{"formula": "K1 Pb2", "sg": "#227", "xc": "PBE+D3(BJ)", "remark": "doubtful", "density of states N(E) averaged over approximately E_F ± 0.2 eV [states/eV per atom]": 0.833}
{"formula": "Al1 Ga2 O6 Y1", "sg": "#8", "xc": "HSE", "calculated energy band gap [eV]": 4.78}
{"formula": "strontium hafnium oxide (SrHfO3)", "sg": "#99", "experiment": "SrHfO3 (cubic perovskite, Pm-3m): band gap = 6.1 eV", "xc": "AM05", "calculated energy band gap [eV]": 3.68}
{"formula": "Mg2Pd3O8", "sg": "P63mc", "xc": "GGA-PBEsol", "average volume per atom [A^3/atom]": 11.0}
{"formula": "Hf1 Se2 Te2 Ti1", "case": "two-dimensional (2D) nanosheet, -1.2% in-plane uniaxial strain perpendicular to the shortest lattice vector", "xc": "GGA-PBE", "vacuum work function [eV]": 4.94}
{"formula": "As1 Ga4 P3", "sg": "#8", "case": "under uniaxial strain of +3% in the [010] direction", "xc": "revPBE+D3(BJ)", "hole effective mass (harmonic mean over directions) [mₑ]": 0.180}
{"formula": "S1 Se1 Sn1", "case": "two-dimensional (2D) nanosheet", "xc": "revPBE+D3(BJ)", "ionization potential (IP) [eV]": 6.02}
{"formula": "Ag1 Al2 Cd4 Ir1", "sg": "#160", "xc": "DFT-LDA", "density of states N(E) averaged over approximately E_F ± 0.2 eV [states/eV per atom]": 0.371}
{"formula": "Si4 Ti3 V1", "sg": "#6", "xc": "r²SCAN", "formation energy [eV/atom]": -0.69}
{"formula": "bismuth orthotantalate (BiTaO4)", "sg": "#88", "experiment": "BiTaO4 (P-1): band gap = 2.77 eV (powder, UV-visible diffuse reflectance)", "xc": "GGA-PBEsol", "calculated lowest direct band-gap energy E_dir [eV]": 3.450}
{"formula": "Hf1 O8 Zr3", "sg": "#38", "case": "under uniaxial strain of -4.5% in the [001] direction", "xc": "PET-MAD-S 1.6 (machine-learned potential)", "E(ε) − E(0) [meV/atom]": 23.31, "uniaxial stress (+ tensile, − compressive) [GPa]": -15.72}
{"formula": "Hf1 N6 Ti5", "sg": "#187", "xc": "MACE-MPA-0 (machine-learned potential)", "formation energy [eV/atom]": -1.72}